{"compound": "YIr2P2", "space_group": "P4/nmm", "method": "SevenNet-l3i5 (machine-learned potential)", "remark": "without LO-TO splitting", "highest zone-center phonon frequency [cm-1]": 416}
{"compound": "ZrSi", "space_group": "Cmmm", "method": "PET-OMat-S (machine-learned potential)", "volume [Å³/atom]": 18.2, "measured": "ZrSi (Cmcm): volume = 17.49 Å³/atom (diffraction)"}
{"compound": "Sc4NiPt2Au", "space_group": "R-3m", "method": "PET-OMat-S (machine-learned potential)", "formation energy [eV/atom]": -0.94}
{"compound": "MnAl3", "space_group": "P42/mnm", "method": "r²SCAN", "theoretical band gap [eV]": 0.00, "measured": "MnAl3 (phase not stated): band gap = 0 eV (metallic, no gap)"}
{"compound": "AgNaIn2Se4", "space_group": "I-42m", "method": "PET-OMat-S (machine-learned potential)", "formation energy [eV/atom]": -0.61}
{"compound": "Zn2Hg2SSe3", "space_group": "P3m1", "system": "(0001) plane strained biaxially by +2.4%", "method": "PBEsol+U", "energy relative to the unstrained cell [meV/atom]": 7.949, "mean in-plane stress, positive in tension [GPa]": 2.230}
{"compound": "Y6WS12", "space_group": "R-3", "system": "(0001) plane strained biaxially by -0.8%", "method": "TASK", "theoretical smallest direct gap [eV]": 1.235}
{"compound": "Au2HfSe3", "space_group": "C2/m", "method": "PET-OMat-S (machine-learned potential)", "lowest optical phonon at the zone centre (negative if imaginary) [cm⁻¹]": 15.63}
{"compound": "Ni3InSnS2", "space_group": "R-3m", "system": "(0001) plane strained biaxially by -1.5%", "method": "r²SCAN", "density of states within about 0.2 eV of the Fermi level [states/eV per atom]": 0.431, "energy relative to the unstrained cell [meV/atom]": 3.553, "mean in-plane stress, positive in tension [GPa]": -2.494}
{"compound": "AlTaNi2", "space_group": "P4/mmm", "method": "PBEsol", "volume [Å³/atom]": 12.8}
{"compound": "Hf2Nb2WC5", "space_group": "R3m", "system": "+0.8% biaxial strain in the (0001) plane", "method": "TM", "density of states within about 0.2 eV of the Fermi level [states/eV per atom]": 0.272}
{"compound": "Mo2Se3Te", "space_group": "P-6m2", "method": "LDA", "theoretical smallest direct gap [eV]": 0.806, "measured": "Mo2Se3Te (alloy, P63/mmc): optical gap = 1.42 eV (1 layer, photoluminescence peak)"}
{"compound": "K8AgAuBr6", "space_group": "Immm", "method": "r²SCAN", "formation energy [eV/atom]": -1.55}
{"compound": "Ir3Pd5", "space_group": "P4/mmm", "method": "r2SCAN+rVV10", "density of states within about 0.2 eV of the Fermi level [states/eV per atom]": 1.531}
{"compound": "SrLaFeSnO6", "space_group": "Pc", "method": "CAM-B3LYP", "remark": "not the ground state", "largest spin moment on one atom [μB]": 4.187}
{"compound": "In4Al3Sb2As5", "space_group": "R3m", "system": "(10-10) plane strained biaxially by -1.6%", "method": "PET-OMat-S (machine-learned potential)", "energy relative to the unstrained cell [meV/atom]": 4.660, "mean in-plane stress, positive in tension [GPa]": -1.621}